MnP2FeO6 (R3), -1.5% biaxial strain in the (0001) plane by MACE-MPA-0 (machine-learned potential) (remark: doubtful: it relaxed to a cell whose proportions differ from the given one's by over 8%) -> volume 18.6 Å³/atom
MnCoPt3Ni3 (P-4m2), -1.5% biaxial strain in the (001) plane by PET-OMat-S (machine-learned potential) -> volume 12.8 Å³/atom
ZrTa2Nb3N6 (Cm), -1.5% uniaxial strain along [001] by PBEsol -> volume 10.6 Å³/atom
nickel monoaluminide (P-3m1) by PBEsol -> volume 12.6 Å³/atom [measured: NiAl (Pm-3m): volume 11.96 Å³/atom (diffraction)]
RuIrCo2 (C2/m), -1.6% uniaxial strain along [010] by PET-OMat-S (machine-learned potential) -> volume 12.5 Å³/atom
Lu2S3 (R-3c) by PBEsol -> volume 23.1 Å³/atom
V5CN4 (R-3m), -2% biaxial strain in the (11-20) plane by r²SCAN -> volume 8.5 Å³/atom
Li2TaNbO6 (R3), +1.5% biaxial strain in the (0001) plane by PBE -> volume 11.8 Å³/atom